Simulation summary

At the DFT (PBEsol) level, SrCeO3 [P3m1] shows a volume of 15 Å³ per atom.

Measurements on unstrained SiC (8-layer polytype, P63mc) find a volume of 10.34 Å³/atom (diffraction). According to PET-MAD-S 1.6+D3(BJ) (machine-learned potential), 8H-SiC (-1.6% uniaxial deformation along [1-100]) has a volume of 10 Å³ per atom.

At the revTPSS level, ZrHfN2 [P4/mmm] shows a volume of 12 Å³ per atom.

In the lab, unstrained AlCl3 (C2/m) shows a volume of 22.09 Å³/atom (diffraction). At the revPBE+D3(BJ) level, AlCl3 [C2/m] (-2% biaxial strain in the (001) plane) shows a volume of 21 Å³ per atom.

According to DFT-LDA, PdZrSe4 [P2/m] (-1.2% uniaxial deformation along [001]) has a volume of 21 Å³ per atom.

According to PBE+U, SnTi2O6 [C222] has a volume of 22 Å³ per atom.

At the PET-OMat-S+D3(BJ) (machine-learned potential) level, Hg4SSeTe2 [P-42m] shows a volume of 31 Å³ per atom.

According to DFT-LDA, CSi5 [Imm2] (under an applied pressure of 2 GPa) has a volume of 16 Å³ per atom.

Experiment gives Pt (Fm-3m) a volume of 15.08 Å³/atom (diffraction). At the DFT (PBE) level, bcc Pt shows a volume of 16 Å³ per atom.

According to rSCAN, YNi2B2C [I4/mmm] has a volume of 11 Å³ per atom.

Experiment gives unstrained Rb2TeCl6 (Fm-3m) a volume of 29.66 Å³/atom (diffraction). According to AM05, vacancy-ordered double perovskite Rb2TeCl6 ((001) in-plane biaxial strain of -2.4%) has a volume of 31 Å³ per atom.

At the DFT (PBEsol) level, Pb2SSe [P4/mmm] shows a volume of 27 Å³ per atom.

According to vdW-DF-C09, TaWO4 [P-6m2] has a volume of 12 Å³ per atom.

When GeTe (Fm-3m) is measured, the volume is 27.27 Å³/atom (diffraction). According to DFT (PBEsol), α-GeTe [R3m] has a volume of 26 Å³ per atom.

Measurements on unstrained Ag (P63/mmc) find a volume of 17.81 Å³/atom (diffraction). At the DFT (PBE) level, hcp Ag [P6_3/mmc] (+1% uniaxial deformation along [0001]) shows a volume of 18 Å³ per atom.

At the DFT-LDA level, WZr2HfF12 [R-3m] (-0.75% uniaxial deformation along [1-100]) shows a volume of 16 Å³ per atom.

According to PBE+U, VFePbO5 [C2/m] has a volume of 15 Å³ per atom.

As measured, In2Ge2O7 (C2/m) at ambient pressure has a volume of 12.54 Å³/atom (diffraction). At the r²SCAN+D3(BJ) level, In2Ge2O7 [Fd-3m] (under an applied pressure of 2 GPa) shows a volume of 10 Å³ per atom.

According to PW91, ZrHfCN [P4/mmm] has a volume of 12 Å³ per atom.

At the DFT (PBEsol) level, AlScN2 [P3m1] shows a volume of 12 Å³ per atom.

At the PBE+D3(BJ) level, TaBiS2Se2 [P3m1] shows a volume of 22 Å³ per atom.

According to DFT (PBE), Sr2ZrTiO6 [I4/m] (-3% biaxial strain in the (110) plane) has a volume of 13 Å³ per atom.

According to DFT-LDA, AlGa2As2Sb [Imm2] (-0.75% uniaxial deformation along [100]) has a volume of 24 Å³ per atom.

At the r2SCAN meta-GGA level, SnHf2Sr3O9 [P4/mmm] shows a volume of 14 Å³ per atom.